DFT results

DD-r2SCANH with spin-orbit coupling gives rutile-type O$_{2}$Zr a theoretical band gap of 6.0 eV. Experimentally, O2Zr (phase not stated) has a band gap of 5.6 eV (nominal reported gap).
r2SCAN meta-GGA predicts that Bi$_{14}$O$_{24}$W (110) [P1] has a γ$_{surf}$ of 0.2 J m-2.
r2SCAN+U fit to orders predicts that YMoO3 [Pnma] (transition: Néel) has a molecular-field Néel point (fit to ordered spin states) of 241 K, a θ$_{CW}$ (fit to energies of magnetic configurations) of -250 K, a magnon bandwidth W from a fit to the energies of magnetic configurations of 42 meV and a spin-wave velocity (total-energy mapping) of 16.9 km s⁻¹.
r2SCAN meta-GGA predicts that wurtzite CdO [P6$_{3}$mc] has a volume per atom of 16 Å³/atom. As measured, CdO (Fm-3m) has a volume of 12.94 Å³/atom (diffraction).
r2SCAN meta-GGA predicts that BCo$_{4}$Y (10-11) [P6/mmm] has a γ$_{surf}$ of 2.2 J m-2.
r2SCAN+rVV10 gives the (11-20) surface of Zr6CN3 [R3] a γ$_{surf}$ of 2.6 J m-2.
r2SCAN+U+rVV10 gives Ca$_{2}$Cl$_{6}$V [C2/m] a mass per unit volume of 2.49 g cm⁻³ and an energy above the convex hull of competing phases of 41 meV atom⁻¹.
r2SCAN+rVV10 predicts that F$_{6}$K$_{4}$Mg [R-3c] has a net spin moment of 0.0 μB/atom.
Boltzmann equation in the hybrid HSE06 predicts that InRbTe$_{2}$ [I4/mcm] has a relative weight of the Wigner coherence term in κ$_{lat}$ at 300 K (BTE with the HSE06 hybrid functional) of 7.75 %, a κ$_{ph}$ anisotropy ratio (max/min, 300 K, HSE06-BTE) of 3.87, a smallest eigenvalue of κ$_{lat}$ (HSE06, phonon BTE, T = 300 K) of 0.48 W/m·K, a mean frequency-normalised phonon linewidth at 300 K from HSE06 Boltzmann transport of 2.95 %, a mean phonon thermal conductivity at 300 K from Boltzmann transport with the HSE06 hybrid functional of 0.95 W/m·K and a directionally averaged HSE06 κ$_{L}$ at 300 K with 20 nm grains of 0.612 W/m·K.
r2SCAN meta-GGA predicts that B$_{4}$LiNb [P6/mmm] has a shear modulus of 121 GPa and an elastic modulus of 287 GPa.
r2SCAN meta-GGA predicts that Ga$_{2}$SZr$_{4}$ [C2/m] has a theoretical band gap of 0.0 eV.
r2SCAN+rVV10 predicts that Ba$_{2}$Li$_{2}$S$_{5}$Th [C2/m] has a volume per atom of 25 Å³/atom.
r2SCAN meta-GGA predicts that rock-salt TbTe has a width of the hyperbolic energy window of 0.00 eV, a chroma C* of 39, a CIELAB lightness of 61, an a* (CIE 1976 L*a*b*) of 13, a CIE 1976 colour parameter b* of 37 and a minimum principal-axis plasma energy ħω_p,min of 5.97 eV.
HSE06 hybrid DFT predicts that AgCu2AsS4 [I-42m] has a formation energy per atom of -0.3 eV atom⁻¹.
r2SCAN meta-GGA gives the (110) surface of ZrZn [Pm-3m] a γ$_{surf}$ of 1.9 J m-2.
r2SCAN meta-GGA gives Fe$_{7}$Ga$_{3}$ [C2/m] a shear modulus of 50 GPa and an elastic modulus of 135 GPa.
r2SCAN meta-GGA gives Al$_{2}$O$_{15}$Ti$_{7}$ [C2/m] a formation energy per atom of -3.3 eV atom⁻¹.
G₀W₀@r2SCAN, with spin-orbit coupling where it matters, at 300 K predicts that rutile GeO$_{2}$ [P4$_{2}$/mnm] (start: r²SCAN, carriers: holes) has a G0W0 hole density-of-states effective mass of 1.41 m_e.
LAK predicts that La$_{2}$LiO$_{6}$Sb [P2$_{1}$/c] has a theoretical E$_{g}$,dir − E$_{g}$ (LAK) of 0.23 eV.
r2SCAN meta-GGA gives Fe$_{3}$Pd$_{4}$ [I4/mmm] a largest atom-resolved magnetic moment of 3.30 Bohr magnetons, a spontaneous magnetization of 1.30 T, an abs((N_↑ − N_↓)/(N_↑ + N_↓)) at E$_{F}$ of 59 % and an energy advantage of parallel spin alignment over the best alternative arrangement of 9 meV per magnetic atom.
r2SCAN meta-GGA gives Ge$_{2}$O$_{6}$Zr [P4$_{2}$/mnm] (temperature: 600) a lattice thermal conductivity along the most conductive direction at 600 K (BTE, r2SCAN) of 5.83 W/m·K, a mean κ$_{lat}$ at 600 K with no phonon–isotope scattering (r2SCAN phonon BTE) of 5.09 W/m·K, a four-phonon (4ph) share of scattering among the phonons responsible for heat transport at 600 K from the Peierls–Boltzmann equation in r2SCAN of 7.6 %, a Λ at κ$_{cum}$/κ$_{L}$ = 0.5 (r2SCAN phonon BTE, 600 K) of 5.6 nm, a lattice thermal conductivity along the a axis at 600 K from the Boltzmann transport equation with r2SCAN of 4.65 W/m·K and a lattice thermal conductivity along the b axis at 600 K (BTE, r2SCAN) of 4.65 W/m·K.
HSE06 hybrid DFT gives Cl$_{4}$W [C2/m] a theoretical min. direct gap of 1.19 eV.
the Boltzmann equation for a metal (on r2SCAN's electron-phonon coupling, with PBEsol's spin-orbit correction) gives rock-salt NPa an electronic mean free path ℓ at T = 300 K from r²SCAN, with any spin–orbit coupling correction included of 22.9 nm, a phonon-limited electrical resistivity at 300 K of 6.30 μΩ-cm, a line resistivity at 8 nm linewidth and 300 K (square cross-section, r2SCAN with any spin-orbit coupling correction) of 18.0 μΩ-cm, a Drude relaxation time at 300 K (r2SCAN, with any spin-orbit correction) of 43.6 fs, a resistivity anisotropy ρ$_{max}$/ρ$_{min}$ (r2SCAN, with any spin-orbit correction) of 1.00 and an electrical resistivity due to phonon scattering at 300 K in the direction of highest conductivity (r²SCAN plus any spin-orbit coupling correction) of 6.30 μΩ-cm.
r2SCAN meta-GGA predicts that Be$_{3}$Co$_{4}$V [R-3m] has a mass per unit volume of 6.99 g cm⁻³, an energy above the convex hull of competing phases of 32 meV atom⁻¹, a cohesive energy (E$_{coh}$) of 4.60 eV atom⁻¹ and a DOS at E$_{F}$ of 0.36 per eV per atom.